DFT results

ThTaN3 (space group Pm-3m) was studied in r2SCAN+rVV10, where its bulk modulus equals 263 GPa.
Within r2SCAN, Al8Ge (space group I4/mmm) is found to have a bulk modulus of 89 GPa.
Within r2SCAN+rVV10, hexagonal LiBC (space group P63/mmc) is found to have a bulk modulus of 160 GPa.
Within LDA, monoclinic HfTe3 (space group P21/m) is found to have a bulk modulus of 44 GPa. Experimentally, it has a bulk modulus of 45.3 GPa (295 K, high-pressure synchrotron powder diffraction).
Rb2TeCl4 (space group I4/mmm) was studied in r2SCAN+rVV10, where its bulk modulus equals 14 GPa.
Within r2SCAN, cubic Zr3Ni3N (space group Fd-3m) is found to have a bulk modulus of 186 GPa.
LiPd2Bi (space group Fm-3m) was studied in r2SCAN, where its bulk modulus equals 96 GPa.
Within r2SCAN, RbY3O5 (space group Pnma) is found to have a bulk modulus of 70 GPa.
Within r2SCAN, V2GeC MAX phase is found to have a bulk modulus of 196 GPa. Experimentally, it has a bulk modulus of 165 GPa (MAX phase).
orthorhombic La3B2N4 (space group Immm) was studied in r2SCAN+rVV10, where its bulk modulus equals 148 GPa.
L21 ScAu2In was studied in r2SCAN+rVV10, where its bulk modulus equals 123 GPa.
Within r2SCAN, cubic HfMo2O8 (space group P213) is found to have a bulk modulus of 90 GPa.